rhombohedral H2HfTe [R3m] by HSE06 => volume 13.5 Å³/atom
rhombohedral rhenium gallium carbide Re2GaC [R3m] by r2SCAN => volume 12.4 Å³/atom
rhombohedral As2S6Ti [R3] by rVV10 => volume 24.4 Å³/atom
Cu3ZnN [Pm-3m] by r2SCAN => volume 11.8 Å³/atom
tetragonal ordered In0.6Al0.4P [I-4m2], +2% biaxial strain in the (001) plane by GFN1-xTB (tight binding) => volume 24.7 Å³/atom
cubic Ti-Nb-Ta compound TiNbTa4 [F-43m] by HSE06 => volume 18.6 Å³/atom
tetragonal Ti-Rh-Mn-Co compound Ti6Rh2Mn3Co [I4mm] by PBEsol => volume 13.2 Å³/atom
orthorhombic HfO8SiSn2 [Cmmm] by r2SCAN => volume 11.0 Å³/atom
Ca2ZnCdSi2 [C2/m] by PET-MAD-S 1.6 (machine-learned potential) => volume 22.4 Å³/atom
1T-platinum(IV) selenide [P-3m1], +1.5% uniaxial strain along [11-20] by HSE06+D3(BJ) (remark: doubtful: it relaxed to a cell whose proportions differ from the given one's by over 8%) => volume 19.1 Å³/atom; vs measured: unstrained PtSe2 (P-3m1): volume 20.18 Å³/atom (diffraction)
orthorhombic Cr-Ni compound CrNi5 [Cmmm] by PET-OMat-S (machine-learned potential) => volume 10.9 Å³/atom
trigonal indium gallium aluminum arsenide InGaAlAs3 [P3m1], +1.5% uniaxial strain along [0001] by r2SCAN => volume 24.9 Å³/atom
rutile TiO2 [P42/mnm] by r2SCAN => volume 10.4 Å³/atom; vs measured: volume 10.38 Å³/atom (diffraction)
orthorhombic B3P2Sb [Imm2] by PET-OMat-S (machine-learned potential) => volume 13.6 Å³/atom
cubic ordered Hf0.25Zr0.75P [Pm-3m] by r²SCAN+rVV10+SOC => volume 18.2 Å³/atom
BeMgZn2Te4 [P-42m] by PET-OMat-S (machine-learned potential) => volume 28.9 Å³/atom